Calculated properties

With r2SCAN meta-GGA, we obtain for RbSbF5 (space group P1) a first-neighbor distance r(Sb–F) of 1.89 Å and a first-neighbor distance r(Rb–F) of 2.75 Å.
Calculations on CaCo2(PO4)2 (space group P-1) with r2SCAN+U yield a 3d orbital population per Co atom (occupied states) of 7.2, a centroid of the occupied Co 3d PDOS (E_VBM = 0) of -2.45 eV, a 3p orbital population per P atom (occupied states) of 1.0, a centroid of the occupied P 3p PDOS (E_VBM = 0) of -5.63 eV, a 2p orbital population per O atom (occupied states) of 5.1 and a centroid of the occupied O 2p PDOS (E_VBM = 0) of -3.44 eV.
With r2SCAN+rVV10, we obtain for Rb2TiBr4F2 (space group I4/mmm) an energy separation ΔE to the next valence band of 0.27 eV.
Calculations on Na2TlPbCl6 (space group R3) with r2SCAN+rVV10 yield an energy separation to the next valence band of the same spin of 0.93 eV.
Calculations on CuTi2Te4 (space group Fd-3m) with r2SCAN+rVV10 yield a logarithmic volume derivative of the magnetic moment of 1.72 and a B of 65.4 GPa.
With r2SCAN meta-GGA, we obtain for Mg8In2Ga (space group C2/m) a first-neighbor distance r(Mg–Ga) of 3.04 Å, a first-neighbor distance r(Mg–In) of 3.06 Å and a shortest Mg–Mg distance of 3.06 Å.
Calculations on Ag2SbS3 (space group Imm2) with r2SCAN+rVV10 yield a first-neighbor distance r(Sb–S) of 2.41 Å and a first-neighbor distance r(Ag–S) of 2.54 Å.
Calculations on La2CuZn3Ga4 (space group P-4m2) with r2SCAN meta-GGA yield a first-neighbor distance r(Zn–Ga) of 2.49 Å, a first-neighbor distance r(Cu–Ga) of 2.51 Å and a first-neighbor distance r(La–Zn) of 3.28 Å.
With HSE06 hybrid DFT, we obtain for PbSn2GeTe4 (space group P2/m) a theoretical bandgap of 0.28 eV.
Calculations on RuPdPt6 (space group P4/mmm) with r2SCAN meta-GGA yield an unscreened plasma frequency of 4.62 eV, an rms electron group velocity at E_F of 2.95 ×10⁵ m/s, an electrical resistivity times electron MFP of 7.55 ×10⁻¹⁶ Ω m², an ω_p,min of 4.45 eV, a largest principal plasma frequency of 4.71 eV and a product of bulk resistivity and mean free path (ρ_0λ) along the optimal axis of 7.28 ×10⁻¹⁶ Ω m².
Calculations on C6H4Br2S (space group P2_1/c) with r2SCAN+rVV10 yield a volume of 13.9 Å3/atom. In the lab, C6H4Br2S (P21/c) shows a volume of 14.62 Å³/atom (173 K, diffraction).
Calculations on TlZnInCl6 (space group P312) with r2SCAN+rVV10 yield an effective mass of electrons of 1.60 m_0.
Calculations on AgGaSe2 (space group P-4m2) with r2SCAN+rVV10 yield a bulk modulus B_0 of 61 GPa. In experiments on AgGaSe2 (chalcopyrite, I-42d), the bulk modulus is 54.8 GPa.
Calculations on Rb2Tl3InBr6 (space group C2/m) with r2SCAN+rVV10 yield a m_e* (DOS) of 0.92 m_0, a conduction band effective density of states N_c at 300 K of 2.2e+19 per cm³, an E_CB2 − E_CB1 of 0.44 eV, an effective mass (holes) of 0.67 m_0, a valence-band density-of-states effective mass of 1.6 m_0 and an effective density of states at the valence band edge at 300 K of 5.1e+19 per cm³.
Calculations on KSn2P2 (space group R-3m) with r2SCAN+rVV10 yield a first-neighbor distance r(Sn–P) of 2.60 Å and a first-neighbor distance r(K–P) of 3.26 Å.
With r2SCAN meta-GGA, we obtain for LaRu2GeAs (space group I4mm) a L* value of 73, a CIELAB red-green coordinate a* of 0.00, a colour coordinate b* of 3 and a C*_ab of 3.